Computed values

CaC<sub>2</sub> (C2/m, no. 12); r²SCAN; calculated lowest direct bandgap: 2.79 eV
Ra<sub>2</sub>LuMoO<sub>6</sub> (Immm, no. 71); HSE06; calculated lowest direct bandgap: 1.07 eV
YAgMo<sub>2</sub>O<sub>8</sub> (C2/m, no. 12); HSE06; calculated lowest direct bandgap: 3.68 eV; calculated E<sub>g</sub>^SOC: 3.64 eV
Zn<sub>2</sub>CrWO<sub>6</sub> (P2<sub>1</sub>/c, no. 14); HSE06; calculated lowest direct bandgap: 1.36 eV
YOsH<sub>5</sub> (Cmcm, no. 63); HSE06; calculated lowest direct bandgap: 2.62 eV; calculated E<sub>g</sub>^SOC: 2.39 eV; calculated lowest direct bandgap including spin-orbit interaction: 2.51 eV
Li<sub>2</sub>TlSb (Fm-3m, no. 225); HSE06; calculated lowest direct bandgap: 0.51 eV; calculated E<sub>g</sub>^SOC: 0.14 eV; calculated lowest direct bandgap including spin-orbit interaction: 0.14 eV
C<sub>16</sub>H<sub>11</sub>NO (P-1, no. 2); HSE06; calculated lowest direct bandgap: 2.90 eV; calculated E<sub>g</sub>^SOC: 2.87 eV
C4H10Cl2N10Zn (C2/c); HSE06; calculated lowest direct bandgap: 5.75 eV; calculated E<sub>g</sub>^SOC: 5.73 eV
Fr2TlAsCl6 (Fm-3m); HSE06; calculated lowest direct bandgap: 1.91 eV; calculated E<sub>g</sub>^SOC: 1.40 eV; calculated lowest direct bandgap including spin-orbit interaction: 1.40 eV
BaSb2P (C2/m); HSE06; calculated lowest direct bandgap: 0.81 eV; calculated E<sub>g</sub>^SOC: 0.26 eV; calculated lowest direct bandgap including spin-orbit interaction: 0.79 eV
C<sub>13</sub>H<sub>9</sub>BrN<sub>2</sub>O<sub>2</sub> (P2<sub>1</sub>, no. 4); HSE06; calculated lowest direct bandgap: 2.89 eV; calculated E<sub>g</sub>^SOC: 2.82 eV
KCrAlH<sub>6</sub> (P-6m2, no. 187); HSE06; calculated lowest direct bandgap: 1.26 eV
SrMgF<sub>4</sub> (Cmcm, no. 63); HSE06; calculated lowest direct bandgap: 8.77 eV; calculated E<sub>g</sub>^SOC: 8.69 eV
Nb<sub>2</sub>O<sub>5</sub> (P1, no. 1); HSE06; calculated lowest direct bandgap: 3.47 eV; calculated E<sub>g</sub>^SOC: 3.04 eV; vs observed: Nb2O5 (orthorhombic T-phase, Pbam): band gap = 3.42 eV (powder, UV-vis spectroscopy); Nb2O5 (phase not stated): band gap = 3.4 eV (approximate)
ZnMnSnO<sub>4</sub> (Imma, no. 74); r2SCAN+U; calculated lowest direct bandgap: 0.17 eV; calculated E<sub>g</sub>^SOC: 0.17 eV
CsAmS<sub>4</sub> (P4/nbm, no. 125); HSE06; calculated lowest direct bandgap: 1.47 eV
Na<sub>3</sub>GaCr<sub>2</sub>S<sub>6</sub> (C2/m, no. 12); r²SCAN; calculated lowest direct bandgap: 2.28 eV
C<sub>10</sub>H<sub>10</sub>CdCl<sub>2</sub>N<sub>2</sub> (P2<sub>1</sub>/c, no. 14); r2SCAN+rVV10; calculated lowest direct bandgap: 3.96 eV
Cu<sub>2</sub>HgGeSe<sub>2</sub>S<sub>2</sub> (C2, no. 5); HSE06; calculated lowest direct bandgap: 0.76 eV; calculated E<sub>g</sub>^SOC: 0.74 eV; calculated lowest direct bandgap including spin-orbit interaction: 0.74 eV
CoPdPt<sub>2</sub>O<sub>6</sub> (Cmmm, no. 65); HSE06; calculated lowest direct bandgap: 2.12 eV; calculated E<sub>g</sub>^SOC: 2.13 eV
Cr<sub>2</sub>RuSe<sub>4</sub> (P-1, no. 2); HSE06; calculated lowest direct bandgap: 0.86 eV
C<sub>11</sub>H<sub>8</sub>Br<sub>2</sub>N<sub>4</sub> (Cc, no. 9); r2SCAN+rVV10; calculated lowest direct bandgap: 2.01 eV
C<sub>8</sub>H<sub>18</sub>Cu<sub>2</sub>I<sub>2</sub>N<sub>2</sub> (P2<sub>1</sub>/c, no. 14); r2SCAN+rVV10; calculated lowest direct bandgap: 2.95 eV; calculated E<sub>g</sub>^SOC: 2.89 eV
K3PuNb2O9 (P-3m1); HSE06; calculated lowest direct bandgap: 2.67 eV
Na<sub>3</sub>NbOF<sub>6</sub> (P2<sub>1</sub>2<sub>1</sub>2<sub>1</sub>, no. 19); r²SCAN; calculated lowest direct bandgap: 5.92 eV
KZn(BH4)3 (R3); HSE06; calculated lowest direct bandgap: 7.55 eV; calculated E<sub>g</sub>^SOC: 7.45 eV
C<sub>16</sub>H<sub>21</sub>BrO (P2<sub>1</sub>, no. 4); HSE06; calculated lowest direct bandgap: 4.62 eV; calculated E<sub>g</sub>^SOC: 4.59 eV
GdZrF<sub>7</sub> (P2<sub>1</sub>, no. 4); HSE06; calculated lowest direct bandgap: 8.46 eV
Cs<sub>2</sub>S<sub>5</sub>O<sub>16</sub> (P2<sub>1</sub>, no. 4); r²SCAN; calculated lowest direct bandgap: 5.37 eV
NaVOF<sub>4</sub> (P2<sub>1</sub>/c, no. 14); r²SCAN; calculated lowest direct bandgap: 3.79 eV
C<sub>10</sub>H<sub>8</sub>Br<sub>2</sub>N<sub>2</sub>Zn (C2/c, no. 15); r2SCAN+rVV10; calculated lowest direct bandgap: 2.75 eV
Sc6IrO12 (R-3); GW (G₀W₀@r2SCAN); calculated lowest direct bandgap: 1.90 eV; quasi-particle pole strength at the valence band top: 0.72; QP weight at the CBM: 0.72